Within PBE+U, O6 Pd1 V2 (R3, rhombohedral) is found to have a lattice parameter a of 10.04 angstrom and a unit-cell parameter c of 11.86 angstrom.

Within DFT (PBEsol), TiSi (Cmmm) (at 2.5 GPa) is found to have a lattice parameter a of 3.614 angstrom, a lattice constant b of 4.065 angstrom, a unit-cell parameter c of 3.773 angstrom, a calculated density of 4.550 g/cm³, an average distance from each atom to its closest neighbor of 2.612 angstrom and a minimum first-shell distance around Si of 2.612 angstrom. In the lab, TiSi (orthorhombic, Pnma) at ambient pressure shows a density of 4.24 g/cm³.

Within DFT (PBE), perovskite GdScO3 is found to have a lattice parameter a of 5.783 angstrom, a lattice constant b of 8.025 angstrom, a unit-cell parameter c of 5.517 angstrom, a calculated density of 6.491 g/cm³ and an average distance from each atom to its closest neighbor of 2.143 angstrom. In the lab, GdScO3 (Pnma) shows a = 5.481, c = 7.929 Å (orthorhombic perovskite, Pbnm setting, on the paper's own axes) and a density of 6.638 g/cm³ (perovskite, from unit-cell volume).

Ni2 O4 Si1 (Fd-3m, cubic) (-2.4% biaxial strain parallel to (111)) was studied in DFT (PBEsol), where its lattice parameter a equals 7.962 angstrom, its calculated density equals 5.523 g/cm³, its average distance from each atom to its closest neighbor equals 1.760 angstrom, its minimum first-shell distance around Si equals 1.656 angstrom, its maximum first-shell Si–neighbour separation r_max equals 1.659 angstrom and its out-of-plane strain ε_⊥ for the (111) orientation equals 2.481 %. In the lab, unstrained Ni2 O4 Si1 (spinel, Fd-3m) shows a = 8.042 Å (X-ray powder diffraction) and a density of 5.351 g/cm³ (single crystal, 298 K).

Within r2SCAN meta-GGA, Ge1 Pb4 Sn1 (P3m1, trigonal) (at a pressure of 0.5 GPa) is found to have a lattice parameter a of 4.689 angstrom, a unit-cell parameter c of 11.66 angstrom, a calculated density of 7.630 g/cm³, an average distance from each atom to its closest neighbor of 2.836 angstrom, a minimum first-shell distance around Sn of 2.894 angstrom and a maximum first-shell Sn–neighbour separation r_max of 2.934 angstrom.

cubic HfO2 (Fm-3m, cubic) (at a pressure of 12 GPa) was studied in DFT (PBE), where its lattice parameter a equals 5.000 angstrom, its calculated density equals 11.19 g/cm³, its average distance from each atom to its closest neighbor equals 2.165 angstrom, its minimum first-shell distance around Hf equals 2.165 angstrom, its maximum first-shell Hf–neighbour separation r_max equals 2.165 angstrom and its ΔV/V_0 equals -4.246 %. In the lab, HfO2 (cubic, Fm-3m) at ambient pressure shows a = 5.11 Å. In the lab, HfO2 (fluorite, Fm-3m) at ambient pressure shows a density of 10.3 g/cm³ (high-temperature phase).

Within DFT (PBE), Ga4 Ta3 Zr3 (Amm2, orthorhombic) (-0.8% biaxial strain parallel to (001)) is found to have a lattice parameter a of 3.513 angstrom, a lattice constant b of 10.03 angstrom, a unit-cell parameter c of 10.25 angstrom, a calculated density of 10.08 g/cm³, an average distance from each atom to its closest neighbor of 2.638 angstrom and a minimum first-shell distance around Ga of 2.496 angstrom.

TaAg3 (Pm-3m) (-3% uniaxial strain along [111]) was studied in DFT (PBE), where its lattice parameter a equals 4.154 angstrom, its calculated density equals 11.70 g/cm³, its average distance from each atom to its closest neighbor equals 2.897 angstrom, its minimum first-shell distance around Ag equals 2.897 angstrom, its maximum first-shell Ag–neighbour separation r_max equals 2.978 angstrom and its average Poisson strain equals 1.139 %.

Nb1 Si4 Ta3 (Pmmm, orthorhombic) (at a pressure of 20 GPa) was studied in r2SCAN meta-GGA, where its lattice parameter a equals 3.474 angstrom, its lattice constant b equals 3.654 angstrom, its unit-cell parameter c equals 8.982 angstrom, its calculated density equals 10.89 g/cm³, its average distance from each atom to its closest neighbor equals 2.524 angstrom and its minimum first-shell distance around Ta equals 2.521 angstrom.

Mg1 S2 Se1 Zn2 (P3m1, trigonal) (+3% biaxial strain parallel to (0001)) was studied in DFT (PBE), where its lattice parameter a equals 4.099 angstrom, its unit-cell parameter c equals 9.556 angstrom, its calculated density equals 3.560 g/cm³, its average distance from each atom to its closest neighbor equals 2.434 angstrom, its minimum first-shell distance around Mg equals 2.472 angstrom and its maximum first-shell Mg–neighbour separation r_max equals 2.482 angstrom.

Pb2 S2 Se1 Sn1 (Imm2, orthorhombic) (-3% biaxial strain parallel to (001)) was studied in DFT (PBEsol), where its lattice parameter a equals 4.048 angstrom, its lattice constant b equals 5.747 angstrom, its unit-cell parameter c equals 12.85 angstrom, its calculated density equals 7.516 g/cm³, its average distance from each atom to its closest neighbor equals 2.873 angstrom and its minimum first-shell distance around S equals 2.868 angstrom.

Within DFT (PBEsol), Hf2 N2 S1 (P-3m1, trigonal) is found to have a lattice parameter a of 3.553 angstrom, a unit-cell parameter c of 6.344 angstrom, a calculated density of 9.983 g/cm³ and an average distance from each atom to its closest neighbor of 2.235 angstrom.